Benchmark for Cs2Ga6Ge3Te14 (P-3m1)

Density. Calculations give 5.26 g/cm³ with r2SCAN+rVV10. Experiment gives 5.309 g/cm³ (trigonal, X-ray density).

Volume. Calculations give 33.94 Å³/atom with r2SCAN+rVV10. In the lab it is 33.63 Å³/atom (293 K, diffraction).